Computed values

Formula; Symmetry; Case; Theory; Remark; Result; expt.
A-site-ordered Mn2YBaO6; No. 12; -; PBE+U; -; maximum atom-resolved spin moment 3.660 μB; -
In3PAs2; No. 156; -; AM05; doubtful: the gap is so narrow that the bands may be crossed or inverted; calculated minimum vertical band gap 0.128 eV; In3PAs2 (alloy, F-43m): band gap 0.7 eV (0 K, transmission edge and photoluminescence)
Ni3PdGe2Si2; No. 6; -; DFT-PBE; -; "shortest Ge–neighbor distance in the first coordination shell 2.325 angstrom; maximum distance from Ge to its first-shell neighbors 2.773 angstrom"; -
NbCo; Pm-3m; -; LDA (VWN); -; "DOS within ~0.4 eV of E_F 1.405 states/eV per atom; maximum atom-resolved spin moment 0.841 μB"; -
ZnLi2OSe; No. 123; +1.2% [100] uniaxial strain; PBE+U; -; "ΔE vs. the undeformed cell 0.569 meV/atom; stress along the uniaxial loading direction (positive for tension) 1.164 GPa"; -
VWHf2O8; No. 12; ε_biax = -2% in the (001) plane; MACE-MPA-0 (machine-learned potential); -; "ΔE vs. the undeformed cell 7.279 meV/atom; average in-plane stress (tensile positive) -4.708 GPa"; -
HfCdAs2O8; No. 119; ε_biax = -2.4% in the (001) plane; DFT-PBEsol; -; perpendicular strain ε_⊥ along the (001) normal 1.717 %; -
NbTaC2; No. 123; +0.75% [110] uniaxial strain; TPSS; -; "DOS within ~0.2 eV of E_F 0.336 states/eV per atom; mean Fermi velocity ⟨v_F⟩ 8.602 10⁵ m/s; ΔE vs. the undeformed cell 0.997 meV/atom; stress along the uniaxial loading direction (positive for tension) 4.253 GPa"; -